With DFT-PBEsol, we obtain for BeMg3Te2S2 (space group Cm) a bulk elastic modulus of 50 GPa.
Calculations on V2ScN (space group No. 65) with DFT-HSE06 yield a bulk elastic modulus of 169 GPa.
With DFT-PBEsol, we obtain for CaSrS2O8 (space group No. 164) a bulk elastic modulus of 62 GPa.
Calculations on SnTi2O6 (space group No. 162) with rigid-ion Morse (force field) yield a bulk elastic modulus of 211 GPa.
With PET-OMAD-S (machine-learned potential), we obtain for Ag5Pt3 (space group No. 166) a bulk elastic modulus of 166 GPa.
Measurements on CuY (Pm-3m) find a bulk modulus of 70.1 GPa (single crystal, from measured single-crystal elastic constants). With PET-OMAD-S (machine-learned potential), we obtain for B2 CuY a bulk elastic modulus of 72 GPa.
Calculations on K2PtSeS (space group C2/c) with DFT-PBEsol yield a bulk elastic modulus of 35 GPa.
With PET-OMAD-S+D3(BJ) (machine-learned potential), we obtain for Zn5S4Te (space group No. 44) a bulk elastic modulus of 74 GPa.